Computed values

At the WC level, Heusler ZrCo2Sn (space group Fm-3m) shows a volume per atom of 15 Å³ per atom. Measurements on it find a volume of 15.13 Å³/atom (diffraction).

According to GGA-PBEsol, Co4AgSn5 (space group P4/mmm) has a DOS near EF (about ±0.2 eV) of 0.719 states/eV per atom, an electron spin polarization in an energy window around EF of -47.89 % and a largest local spin magnetic moment μ_spin of 0.684 Bohr magnetons.